DFT results

Compound  Symmetry  Method  Volume [A^3/atom]  expt.
NiPdHg$_{4}$  P4/mmm  DFT (r2SCAN)  20.9  -
rubidium lithium titanium oxide (RbLi3TiO4)  I4/m, tetragonal  DFT (r2SCAN)  12.3  -
InS  Pnnm  DFT-PBE  26.1  volume = 23.29 Å³/atom (diffraction)
Li$_{2}$Mn(O$_{2}$)(PO$_{4}$)  P4$_{2}$/m  r2SCAN+U  10.4  -
CaZnOS  P3m1  DFT (r2SCAN)  17.2  -
Li$_{4}$GeSe$_{4}$  I$\bar{4}$2m  HSEsol  22.3  -
LuRh$_{3}$B$_{2}$  P6/mmm  DFT (r2SCAN)  12.9  -
MgPb$_{5}$  R$\bar{3}$  DFT (r2SCAN)  29.9  -
Cr$_{3}$WO$_{6}$  R3  r2SCAN+U  10.3  -
Ag$_{2}$HgSI$_{2}$  Cmc2$_{1}$  DFT (r2SCAN)  31.8  volume = 30.60 Å³/atom (diffraction)
HgPt2I6  P1  DFT (r2SCAN)  39.4  -
LaSI  Pnma  DFT-PBE  29.4  -